First-principles data

intermetallic Fe3Ni2 (I4/mmm) was studied in EAM (force field), where its volume equals 11.4 Å3/atom.
Within PET-OMAD-S+D3(BJ) (machine-learned potential), Bi8Te5Se (P2/m) is found to have a volume of 31.1 Å3/atom.
As measured, Ag (P63/mmc) has a volume of 17.81 Å³/atom (diffraction). hcp Ag (P63/mmc) was studied in DFT (PBEsol), where its volume equals 16.7 Å3/atom.
Experimentally, C (Fd-3m) has a volume of 5.67 Å³/atom (293 K, diffraction). Within PET-OMat-S (machine-learned potential), body-centered tetragonal carbon is found to have a volume of 6.0 Å3/atom.
GeSc2TeS3 (Imm2) was studied in MACE-MPA-0 (machine-learned potential), where its volume equals 23.3 Å3/atom.
When LiZnP (F-43m) is measured, the volume is 16.08 Å³/atom (diffraction). half-Heusler lithium zinc phosphide was studied in DFT (PBE), where its volume equals 15.8 Å3/atom.
In the lab, SnAg3 (Pmmn) shows a volume of 18.49 Å³/atom (diffraction). orthorhombic SnAg3 was studied in DFT (PBEsol), where its volume equals 18.2 Å3/atom.
the europium strontium oxide EuSrO2 (P4/mmm) was studied in DFT (PBE), where its volume equals 16.9 Å3/atom.
Within DFT-LDA, GeSc2Se2Te2 (Imm2) is found to have a volume of 24.5 Å3/atom.
When HfO2 (P21/c) is measured, the volume is 11.53 Å³/atom (diffraction). monoclinic HfO2 (P21/c) was studied in PET-OMat-S (machine-learned potential), where its volume equals 11.7 Å3/atom.
the cadmium zinc oxide CdZnO2 (P3m1) was studied in DFT (PBEsol), where its volume equals 13.8 Å3/atom.
Within DFT (PBE), the scandium indium nitride ScIn2N3 (Cmc21) is found to have a volume of 15.5 Å3/atom.
Within r2SCAN meta-GGA, MgSnO3 (R32) is found to have a volume of 11.2 Å3/atom.
Within vdW-DF-cx, the titanium iridium bromide TiIrBr6 (C2/c) is found to have a volume of 26.3 Å3/atom.
Pb2K4P2BrCl (Immm) was studied in PBE+D3 (remark: doubtful: the k-mesh, or the interpolation on it, may be too coarse), where its volume equals 34.8 Å3/atom.
Within DFT (PBEsol), the yttrium scandium indium nitride YSc2In2N5 (Immm) is found to have a volume of 12.4 Å3/atom.
Within revTPSS, BaSrZnTeO6 (F-43m) is found to have a volume of 13.2 Å3/atom.
Within DFT (PBEsol), wurtzite germanium carbide is found to have a volume of 11.9 Å3/atom.
Cd2SeS (P-4m2) was studied in r2SCAN meta-GGA, where its volume equals 27.1 Å3/atom.
Measurements on SnO (P4/nmm) find a volume of 18.13 Å³/atom (296 K, diffraction). Within PBE+D3(BJ), alpha-SnO (P4/nmm) is found to have a volume of 17.4 Å3/atom.
Within DFT (PBE), K2SbNbO6 (Fm-3m) is found to have a volume of 13.0 Å3/atom.
Experiment gives KCu3S2 (C2/m) a volume of 18.23 Å³/atom (diffraction). the potassium copper sulfide KCu3S2 (C2/m) was studied in PET-OMAD-S (machine-learned potential), where its volume equals 17.2 Å3/atom.
the indium aluminum oxide InAlO3 (C2/m) was studied in MACE-MPA-0 (machine-learned potential), where its volume equals 12.2 Å3/atom.
When LuPd3 (Pm-3m) is measured, the volume is 16.43 Å³/atom (diffraction). LuPd3 (Pm-3m) was studied in PET-MAD-S 1.6 (machine-learned potential), where its volume equals 16.6 Å3/atom.